DFT results

ScTi2B6 (space group P6/mmm)
functional: r²SCAN
volume: 9.0 Å³ per atom

Hf4BC3 (space group Pm-3m), +2.4% uniaxial strain along [111], other dimensions held
functional: LDA (VWN)
density of states within about 0.2 eV of the Fermi level: 0.273 states/eV per atom

BaSrGeS4 (space group P21/m), uniaxial ε_[100] = -2.4%, ε⊥ = 0
functional: HSE
calculated smallest direct gap: 3.801 eV
energy relative to the unstrained cell: 3.212 meV/atom
uniaxial stress, positive in tension: -1.538 GPa

HgZnSSe (space group R3m)
functional: HSE06@PBE
calculated band gap: 1.21 eV

Mg4Sn3S7 (space group Imm2)
functional: r²SCAN
formation energy: -1.07 eV per atom

CdS (space group P42/mnm)
functional: GAM
calculated smallest direct gap: 1.440 eV
observed: CdS (P63mc): band gap = 2.42 eV (bulk)

CaMg2Hf9P3 (space group P-3m1)
functional: r²SCAN
volume: 23.0 Å³ per atom

CsTlRuF6 (space group F-43m)
functional: r²SCAN
density of states within about 0.2 eV of the Fermi level: 0.911 states/eV per atom
spin polarisation near the Fermi level: -100 %
largest spin moment on one atom: 1.552 μB

Pt8Cu (space group I4/mmm), keeping the Rh8Cu lattice
functional: PET-OMat-S (machine-learned potential)
bulk modulus: 372 GPa

In4GaN5 (space group I-4), +2.4% equibiaxial strain in (001)
functional: r²SCAN+D4
energy relative to the unstrained cell: 7.753 meV/atom
mean in-plane stress, positive in tension: 3.467 GPa

Ba2FePbO6 (space group Fm-3m), external pressure of 3 GPa
functional: r²SCAN
remark: not the ground state
lattice constant a: 8.159 Å
density: 7.748 g/cm³
mean distance to the nearest neighbour: 2.139 Å
shortest distance from Pb to its first shell of neighbours: 2.158 Å
longest distance from Pb to its first shell of neighbours: 2.158 Å
change in volume: -2.030 %

Ag2ScTlS4 (space group I-4)
functional: r²SCAN
calculated band gap: 1.16 eV

PtNi4 (space group I4/m), +2.4% biaxial strain in the (001) plane, other dimensions held
functional: MACE-MPA-0 (machine-learned potential)
energy relative to the unstrained cell: 18.21 meV/atom
mean in-plane stress, positive in tension: 9.510 GPa

CrB-type ScSi (space group Cmcm)
functional: r²SCAN
volume: 18.1 Å³ per atom

Y2AsSb (space group P3m1), external pressure of 6 GPa
functional: AM05
calculated band gap: 0.00 eV

Mg4Au3Pb (space group R-3m)
functional: GGA-PBEsol
lowest optical phonon at the zone centre (negative if imaginary): 38.24 cm⁻¹

C6H10BrNO2 (space group P-1)
functional: rVV10
remark: without LO-TO splitting
highest zone-center phonon: 3224 cm⁻¹

CIN (space group Pmmn)
functional: SevenNet-l3i5+D3(BJ) (machine-learned potential)
remark: doubtful: it relaxed to a cell whose proportions differ from the given one's by over 8%; without LO-TO splitting
highest zone-center phonon: 2169 cm⁻¹
observed: CIN (R3m): highest zone-centre phonon = 2172 cm⁻¹ (78 K, Raman)

As4S3Te3, freestanding sheet, isotropic in-plane strain of +3%
functional: WC
calculated band gap: 0.68 eV

GaAlP2 (space group P3m1)
functional: DFT-LDA
volume: 19.9 Å³ per atom

ZrPtS4 (space group P2/m), +1% biaxial strain in the (100) plane
functional: PBE0@PBE
calculated band gap: 1.97 eV

AgC2N3 (space group Cmcm), +2% uniaxial deformation along [001]
functional: HSE
electron effective mass: 0.42 electron masses

CaZnSi (space group P63/mmc), -0.75% biaxial strain in the (0001) plane
functional: r²SCAN
volume: 20.9 Å³ per atom

FeCo6Ga3 (space group P21/m)
functional: HSE
calculated band gap: 0.00 eV